First-principles data

r²SCAN0 gives scheelite-type calcium molybdenum oxide (I41/a, #88) (with r2SCAN cell and atomic positions) a calculated electronic band gap of 5.9 eV. Experiment gives it a band gap of 3.87 eV (powder, optical band gap). HSE06+D3 predicts that β-pyrochlore RbOs2O6 has a calculated electronic band gap of 0.2 eV. In the lab, it shows a band gap of 0 eV (a metal, no gap). r²SCANh predicts that the potassium mercury tin sulfide K2Hg3Sn2S8 (Aea2, #41) (r2SCAN+rVV10 optimized structure) has a calculated electronic band gap of 2.1 eV. As measured, it has a band gap of 2.39 eV (α, orthorhombic). optB86b-vdW gives monoclinic tungsten(IV) oxide a calculated electronic band gap of 0.0 eV. an optimally tuned hybrid with spin-orbit coupling gives Ba3InS4Cl (I4/mcm, #140) (r2SCAN+rVV10 optimized structure) a calculated electronic band gap of 4.5 eV. hybrid DFT (HSE06) gives K3SmGa3B12S12I (P6322, #182) (remark: 4f levels left out) a calculated electronic band gap of 3.4 eV. As measured, it has an optical gap of 2.35 eV (diffuse reflectance). BEEF-vdW predicts that the manganese zinc arsenide Mn2ZnAs2 (P-3m1, #164) has a calculated electronic band gap of 0.0 eV. r²SCAN0 gives trithorium tetranitride (Th3N4) (R-3m, #166) a calculated electronic band gap of 3.4 eV. Experiment gives it a band gap of 1.7 eV. hybrid DFT (HSE06) gives the thallium tantalum sulfide Tl4Ta2S11 (P-1, #2) a calculated electronic band gap of 2.3 eV. hybrid DFT (HSE06) gives LaB6 (Pm-3m) a calculated electronic band gap of 0.0 eV. r²SCANh predicts that Na2Ga2GeS6 (Fdd2, #43) has a calculated electronic band gap of 3.9 eV. Measurements on Na2Ga2GeS6 (Fdd2) find a band gap of 3.29 eV (orthorhombic). an optimally tuned hybrid predicts that geikielite (magnesium titanium trioxide) (R-3, #148) (with r2SCAN cell and atomic positions) has a calculated electronic band gap of 6.0 eV. Experiment gives it a band gap of 3.7 eV (298 K). vdW-DF3-opt2 gives NaAlGe (P4/nmm) a calculated electronic band gap of 0.0 eV. PBE0 gives NaCl-type cerium(III) nitride a calculated electronic band gap of 0.0 eV. Measurements on CeN (Fm-3m) find a band gap of 0 eV (a metal, no gap). DD-RSH-CAM with spin-orbit coupling predicts that the potassium antimonide KSb (P21/c, #14) (r2SCAN+rVV10 optimized structure) has a calculated electronic band gap of 1.4 eV. Experiment gives KSb (P21/c) a band gap of 0.9 eV. hybrid DFT (HSE06) predicts that antimonselite (diantimony triselenide) (r2SCAN+rVV10 optimized structure) has a calculated electronic band gap of 1.4 eV. Experimentally, Sb2Se3 (Pnma) has a band gap of 1.2 eV (orthorhombic, 0 K, approximate). r²SCANh predicts that vacancy-ordered double perovskite Cs2SnBr6 (Fm-3m) (on the r2SCAN+rVV10 structure) has a calculated electronic band gap of 2.3 eV. r²SCAN0 gives 1T-titanium disulphide a calculated electronic band gap of 1.6 eV. In the lab, it shows a band gap of 0.3 eV (give or take 0.1, an indirect gap, at an unstated temperature, by angle-resolved photoemission, on a nearly stoichiometric sample). mBJ gives dirhodium trisulfide (Rh2S3) (Pbcn, #60) (with r2SCAN cell and atomic positions) a calculated electronic band gap of 0.7 eV. In the lab, it shows a band gap of 0.8 eV (orthorhombic, thermal gap). CAM-B3LYP predicts that K3SmAs2S8 (C2/c, #15) (r2SCAN+rVV10 optimized structure) (remark: 4f levels left out) has a calculated electronic band gap of 5.6 eV. In experiments on K3SmAs2S8 (C2/c), the band gap is 2.2 eV (UV/vis/NIR spectroscopy). r²SCANh gives the europium indium arsenide EuIn2As2 (P63/mmc, #194) a calculated electronic band gap of 0.1 eV. When EuIn2As2 (P63/mmc) is measured, the band gap is 0.1 eV (doped, infrared interband onset). DD-RSH-CAM with spin-orbit coupling gives Ba3P3O10Cl (Pca21, #29) (with r2SCAN cell and atomic positions) a calculated electronic band gap of 9.4 eV. mBJ predicts that the cesium silver titanium sulfide Cs2Ag2TiS4 (P42/mcm, #132) (r2SCAN+rVV10 optimized structure) has a calculated electronic band gap of 1.9 eV. As measured, it has a band gap of 2.44 eV (optical absorption). r²SCAN0 predicts that the cesium lutetium selenide CsLu7Se11 (Cmce, #64) has a calculated electronic band gap of 3.3 eV. PBE0 predicts that enargite-type copper(I) tetrathiophosphate has a calculated electronic band gap of 3.2 eV. HSE06+D3 predicts that CoTiO3 (R-3) (remark: D3 may have made this false) has a calculated electronic band gap of 3.7 eV. In experiments on CoTiO3 (R-3), the band gap is 2.25 eV. HSE06+D3 gives gamma-Ag2WO4 (Fd-3m) (remark: D3 may have made this false) a calculated electronic band gap of 3.4 eV. As measured, it has a band gap of 3.21 eV (powder, diffuse reflectance). LAK gives sursassite Mn2Al3Si3O11(OH)3 a calculated electronic band gap of 3.8 eV. r²SCAN+D4 gives HgCl2 (Pnma) a calculated electronic band gap of 3.2 eV. Experimentally, it has an optical gap of 4.45 eV (300 K, optical absorption edge). MS2 gives Ag3PO4 (P-43n) a calculated electronic band gap of 0.2 eV. G₀W₀@PBE predicts that NaAsS2 (P21/c, #14) (with r2SCAN cell and atomic positions) has a calculated electronic band gap of 2.3 eV. Experiment gives it a band gap of 2.23 eV. hybrid DFT (HSE06) gives NdB6 (Pm-3m) (remark: 4f levels left out) a calculated electronic band gap of 0.0 eV.